DFT results

Task: estimate the PET-MAD-S 1.6+D3(BJ) (machine-learned potential) result for ordered In0.5Ga0.5P0.5Sb0.25As0.25 [Pm].
Answer: E_form -0.33 eV per atom

Task: estimate the PET-OMat-S (machine-learned potential) result for a (10-10) slab of hafnium nitride [P6_3/mmc] (film thickness 10.8 Å).
Answer: surface energy per unit area 1.54 J/m²

Q: What does LDA give for AgRbCsSbCl6 [F-43m] (remark: doubtful: the cell and its end members may not have kept one structure)?
A: The alloy formation enthalpy from the Fm-3m parent compounds Cs2AgSbCl6 and Rb2AgSbCl6 is 0.221 meV per atom.

Q: What does PBEsol give for a (100) slab of In2AuNi3 [I4mm] (film thickness 5.8 Å)?
A: The avg. NN distance rNN is 2.484 Å, the z_max − z_min of the slab's atomic positions is 4.263 Å and the minimum distance between any two atoms is 2.350 Å.

Q: What does PBEsol give for MnP-type platinum silicide?
A: The unit-cell parameter a is 5.573 Å, the lattice constant b is 3.610 Å and the unit-cell edge length c is 5.923 Å.
Measurements on it find a = 5.595, b = 3.603, c = 5.932 Å (diffraction, on the paper's own axes).

Task: estimate the PET-MAD-S 1.6 (machine-learned potential) result for Be6TeS5 [Cm].
Answer: volume per atom 15.6 Å^3/atom

Q: What does PBE give for a (100) slab of Cu2LaSi2 [I4/mmm] (film thickness 6.2 Å)?
A: The D(E) averaged from about 0.2 eV below to about 0.2 eV above EF is 0.610 states/eV per atom.

Q: What does PBEsol+D3 give for BiSb3Se3Te3 [P1]?
A: The calculated energy separation between the highest filled and lowest empty states is 0.166 eV.

Q: What does r2SCAN give for a (10-10) slab of NiPd5 [P-3m1] (film thickness 9.6 Å)?
A: The WF is 4.84 eV.

Task: estimate the PBE result for a (010) slab of zeta-Fe2N-type ditungsten carbide (film thickness 12.1 Å) (remark: doubtful: it includes the strain energy of another functional's geometry).
Answer: surface energy per unit area 3.13 J/m²

Task: estimate the PBE result for SnCs2Br2I4 [Imm2].
Answer: conduction-band effective mass 0.31 m_0

Task: estimate the r²SCAN+D3(BJ) result for P at the S position (P(S)) (site 2 of 8) in ordered TaW0.5Mo0.5S4 [P1] (1 out of 16).
Answer: D(E) averaged from about 0.4 eV below to about 0.4 eV above EF 0.408 states/eV per atom

Task: estimate the GLLB-SC result for γ-triphosphorus pentanitride.
Answer: conduction-band effective mass 1.01 m_0

Task: estimate the r2SCAN result for a (001) slab of Cu2LiF5 [Cmcm] (film thickness 4.9 Å).
Answer: ionization potential (IP) 7.84 eV

Task: estimate the PBEsol result for a (11-20) slab of VNbN2 [P-6m2] (film thickness 4.3 Å).
Answer: WF 3.96 eV

Q: What does PBEsol give for PdPtGe [Pm]?
A: The mean interatomic distance between platinum and its 4 nearest neighbouring atoms is 2.541 Å.

Q: What does rev-vdW-DF2 give for Mo3TaS8 [P-6m2]?
A: The D(E) averaged from about 0.4 eV below to about 0.4 eV above EF is 0.171 states/eV per atom.

Task: estimate the r2SCAN result for Ag10SbPS8 [Cm].
Answer: harmonic mean of the directional hole effective masses 1.054 m_0 and alloy formation enthalpy from the Cmc21 parent compounds Ag5SbS4 and Ag5PS4 2.582 meV per atom

Q: What does PBEsol give for a neutral I-site vacancy (V(I)) in SbTe2I [Pmma] (32-atom supercell) (remark: doubtful)?
A: The D(E) averaged from about 0.4 eV below to about 0.4 eV above EF is 0.353 states/eV per atom.

Task: estimate the PBE result for a (110) slab of NiCoB [Fmmm] (film thickness 7.2 Å).
Answer: WF 4.70 eV

Task: estimate the PBEsol result for a neutral Sb-on-Ta antisite in TaRuSb [F-43m] (24-atom cell, from the pure elements).
Answer: formation energy E_f 1.28 eV

Q: What does HSE06 give for an ultrathin sheet of yttrium monofluoride?
A: The calculated Eg is 0.00 eV.

Task: estimate the PBEsol result for a (0001) film of AgMg3 (about 12 Å thick, with Zn for the outermost Ag).
Answer: WF 3.93 eV

Q: What does PBEsol give for a (11-20) slab of dicalcium nitride [R-3m] (film thickness 8.9 Å)?
A: The avg. NN distance rNN is 2.264 Å, the z_max − z_min of the slab's atomic positions is 7.054 Å and the minimum distance between any two atoms is 2.185 Å.